Computed values

ZnMgO₂ in P4̄m2 (ε_biax = +1.2% in the (100) plane) was studied in GW (G0W0 from PBE), where its calculated E_g^dir equals 3.460 eV. As measured, ZnMgO2 (alloy, P63mc) has a band gap of 4.5 eV (film). Within PBE, Cd₄TeS₃ in P4̄3m (ε_[111] = +0.8%, uniaxial) is found to have an effective mass of electrons of 0.10 m0. B3N2P in Imm2 (+1.6% uniaxial strain along [100]) was studied in LDA, where its mean atomic volume equals 7.6 Å³ per atom. Within PBEsol, monoclinic WO₃ in P2₁/c (ε_biax = -1% in the (001) plane) (remark: doubtful) is found to have a directionally averaged hole effective mass (harmonic mean) of 1.775 m0. Within PBE, TiGeO₄ in Pmmm (cell parameters taken from SnGeO₄) is found to have a mean nearest-neighbor separation of 1.995 angstrom and an average Ti-site bond length (6 nearest neighbors) of 2.020 angstrom. Within r2SCAN, simple cubic Bi in Pm3̄m is found to have a mean atomic volume of 34.5 Å³ per atom. Measurements on Bi (R-3m) find a volume of 34.99 Å³/atom (4 K, diffraction). Within PBEsol, ZnLi₆S₄ in P6₃mc is found to have an enthalpy of formation of -1.21 eV/atom. Co₃ZrP₂ in P6/mmm was studied in r2SCAN (remark: doubtful), where its total magnetic moment per atom equals 0.24 Bohr magnetons per atom. Within PBE+D3(BJ), MoTi₂NbS₈ in P6̄m2 is found to have an enthalpy of formation of -1.16 eV/atom. Within HSE06@PBE, GaLi₃N₂ in I4₁/amd is found to have a calculated VBM–CBM gap of 2.69 eV. Measurements on GaLi3N2 (Ia-3) find an optical gap of 4.15 eV (optical absorbance). Within rSCAN, SnHf₂O₆ in C2 is found to have a calculated E_g^dir of 4.260 eV. TiCrN₂ in R3̄m was studied in LDA, where its total magnetic moment per atom equals 0.48 Bohr magnetons per atom. CuRbO in I4/mmm (initial structure: I4/m) was studied in r2SCAN, where its enthalpy of formation equals -1.08 eV/atom. Within PBEsol, Sn₅Ge₇ in C2 is found to have an enthalpy of formation of 0.11 eV/atom. B2 AlRh in Pm3̄m was studied in RPBE, where its electronic DOS in a window of about ±0.2 eV centered on the Fermi energy equals 0.294 states/eV per atom and its average electron speed at the Fermi level equals 5.410 10⁵ m/s. Within PET-OMat-S+D3(BJ) (machine-learned potential), Ga₂B₃N₄P in Imm2 (remark: without LO-TO splitting) is found to have an ω_max(Γ) of 972 cm^-1. Co2ZrSi2 in I4/mmm was studied in SevenNet-l3i5 (machine-learned potential), where its mean atomic volume equals 13.6 Å³ per atom. Within GFN1-xTB (tight binding), In2Ga3AlP6 in Cm is found to have a VRH shear modulus G of 35.11 GPa, a Hill-averaged Young's modulus of 90.56 GPa, a polycrystalline Poisson's ratio ν (Hill average) of 0.290, an empirical-model Hv of 5.302 GPa, a polycrystalline longitudinal elastic wave velocity v_l of 5.527 km s⁻¹ and a transverse sound velocity v_t of the polycrystalline aggregate of 3.007 km s⁻¹. Within PET-OMat-S (machine-learned potential), Ti₂NBr in P6̄m2 (ε_biax = -2% in the (0001) plane) is found to have a strain-induced change in total energy of 12.52 meV atom⁻¹ and a mean in-plane stress σ_∥ (positive = tensile) of -7.597 GPa. Within SCAN, TaSiC₂ in R3m (remark: doubtful: it includes the strain energy of another functional's geometry) is found to have an enthalpy of formation of 0.03 eV/atom. zinc blende FeN in F4̄3m (ε_biax = +2.4% in the (001) plane) was studied in PBE, where its lowest optical phonon frequency at Γ (imaginary shown as negative) equals 607.3 cm^-1. Ni3AgCuIn in P-6m2 (at 2.5 GPa) was studied in PBEsol, where its electronic DOS in a window of about ±0.2 eV centered on the Fermi energy equals 0.631 states/eV per atom. PdMoGe in P4/nmm was studied in rev-vdW-DF2, where its mean atomic volume equals 16.3 Å³ per atom. Within r2SCAN, WGeO₄ in Pnna (ε_biax = +0.5% in the (010) plane) is found to have a calculated VBM–CBM gap of 1.50 eV. Within PET-OMat-S (machine-learned potential), Nb₂Hf₂CN₃ in Pm is found to have an enthalpy of formation of -1.29 eV/atom. AuNaTe in P6₃/mmc was studied in PBE+D3(BJ), where its lowest optical phonon frequency at Γ (imaginary shown as negative) equals -34.38 cm^-1. Within LDA, Ba₂AsSbS₆ in Fm3̄m is found to have a mean atomic volume of 23.6 Å³ per atom. Within PBE+U, Cr₄BaO₈ in R3̄ is found to have a largest local spin magnetic moment μ_spin of 3.000 μ_B. Within PET-OMat-S (machine-learned potential), ZrCsCl₃ in P6₃/mmc is found to have a VRH shear modulus G of 7.12 GPa, a Hill-averaged Young's modulus of 18.54 GPa, a second-order elastic constant C11 of 17.57 GPa, a second-order elastic constant C12 of 9.61 GPa, a second-order elastic constant C13 of 11.51 GPa and a second-order elastic constant C33 of 59.09 GPa. Within rev-vdW-DF2, Sc2Ge2Te5 in P-3m1 (at 4 GPa) is found to have a calculated E_g^dir of 0.550 eV. Within PBEsol, Ni₂La₂I in P6̄m2 (ε_biax = -0.75% in the (112̄0) plane) is found to have a mean atomic volume of 24.7 Å³ per atom. Within rVV10, Zr₂PbBaO₆ in Pmm2 (ε_[001] = -1.5%, uniaxial) is found to have a mean atomic volume of 15.1 Å³ per atom.